Simulation summary

GGA-PBE predicts that a sheet of ScInS3 (on the lattice of ScInSe3) has a theoretical energy band gap of 0.95 eV. TPSS gives SnSeN2S (space group I-4m2) (+1% [110] uniaxial strain) a theoretical energy band gap of 0.00 eV. LAK gives Pb2SnTiO6 (space group P4/mmm) (remark: doubtful) an effective mass of electrons of 0.83 m_0. optB88-vdW gives ZrSSe (space group P-3m1) (P = 2 GPa) a cell volume per atom of 23.2 A^3/atom. TPSS predicts that Ba2Ag2CSe (space group P-6m2) has a theoretical energy band gap of 0.00 eV. GGA-PBEsol gives SnGeSi6 (space group Pm) (-0.75% [010] uniaxial strain) a cell volume per atom of 21.8 A^3/atom. r²SCAN predicts that SnSi5 (space group C2/m) has a harmonic average of the effective mass of holes over crystal directions of 0.192 m_0. r²SCAN gives NiAs-type SnCu (space group P63/mmc) an E_form of 0.01 eV atom⁻¹. GGA-PBE predicts that InGaAlSb3 (space group Imm2) has a cell volume per atom of 32.2 A^3/atom. GGA-PBE predicts that CdSSe4 (space group Pmn21) has an E_form of -0.02 eV atom⁻¹. GGA-PBEsol gives γ-HMnO2 (space group P21/c) a harmonic average of the effective mass of holes over crystal directions of 1.684 m_0 and a highest spin magnetic moment among all atomic sites of 3.455 Bohr magnetons. GGA-PBEsol gives a 2D sheet of copper(II) telluride (CuTe) an E_vac − E_F of 4.40 eV. GGA-PBE predicts that La2CoNi (space group R3m) (P = 6 GPa) has an electronic density of states near the Fermi level (within about 0.2 eV) of 1.234 states/eV per atom. GGA-PBEsol predicts that TbTe2 (space group P4/nmm) (under biaxial strain of +2.25% in the (001) plane) has an electronic density of states near the Fermi level (within about 0.2 eV) of 2.748 states/eV per atom, a spin polarization around the Fermi energy of -93.06 %, a highest spin magnetic moment among all atomic sites of 5.666 Bohr magnetons and a direction-averaged in-plane stress σ_ip (positive for tension) of 2.790 GPa. revPBE+D3 gives Al4PSb3 (space group Pmm2) (under biaxial strain of +1% in the (001) plane) (remark: doubtful) a harmonic average of the effective mass of holes over crystal directions of 0.356 m_0. GGA-PBEsol gives SrIn2HfO6 (space group R32) (at 12 GPa) a cell volume per atom of 12.3 A^3/atom. SevenNet-l3i5 (machine-learned potential) predicts that LiCaCuAl (space group F-43m) has a longitudinal wave velocity of the polycrystalline aggregate of 4.756 km s⁻¹, an aggregate shear-wave velocity V_S of 2.320 km s⁻¹ and a Debye temperature from elastic wave velocities of 295.5 K. r²SCAN gives rock-salt SrSe (space group Fm-3m) a harmonic average of the effective mass of holes over crystal directions of 0.469 m_0. MACE-MPA-0 (machine-learned potential) predicts that Ni8GeSi7 (space group Cm) (-1.5% biaxial strain in the (001) plane) has a cell volume per atom of 12.1 A^3/atom. r²SCAN gives Mn2AgO4 (space group Fd-3m) a theoretical E_g sampled on the k-grid (possibly larger than the full-zone gap, set to 0 when less than 0.1 eV) of 0.00 eV. PBE+D3(BJ) predicts that SnMoTeO8 (space group P3m1) (remark: doubtful) has a harmonic average of the effective mass of holes over crystal directions of 3.457 m_0. MS2 gives CsPbFBr2 (space group P4/mmm) a theoretical E_g (direct) of 1.715 eV. HSE06@PBE gives MgZnO2 (space group P3m1) a theoretical energy band gap of 3.30 eV. Measurements on MgZnO2 (alloy, P63mc) find a band gap of 4.5 eV (film). optB88-vdW predicts that hafnium orthosilicate (HfSiO4) (space group I41/amd) has a harmonic average of the effective mass of holes over crystal directions of 2.323 m_0. PET-OMat-S (machine-learned potential) predicts that PbSi7C8 (space group P3m1) has a bulk elastic modulus of 182 GPa. r²SCAN predicts that SnSiC2 (space group P63mc) has a harmonic average of the effective mass of holes over crystal directions of 0.499 m_0. PET-OMAD-S (machine-learned potential) predicts that GeSi3C3Sn (space group C2) (under biaxial strain of +4.5% in the (001) plane) has a cell volume per atom of 14.6 A^3/atom. GW (G0W0@PBE) predicts that cubic diamond (carbon) has a theoretical E_g (direct) of 7.294 eV. When it is measured, the smallest direct gap is 7.12 eV (diamond, single crystal, 133 K, reflectance). PBE+D3(BJ) predicts that AgLiClBr (space group P3m1) has a theoretical energy band gap of 2.02 eV. HSE06@PBE gives BaPb2Zr3O9 (space group Amm2) (+2% [100] uniaxial strain) a theoretical E_g (direct) of 4.417 eV. MACE-MPA-0 (machine-learned potential) gives Sr2NbZrO6 (space group P4/mmm) an E_form of -3.11 eV atom⁻¹. HSE06+D3(BJ) predicts that beta-tellurium trioxide ([0001], [11-20] shear strain component = +1.12%) has a theoretical E_g (direct) of 2.786 eV.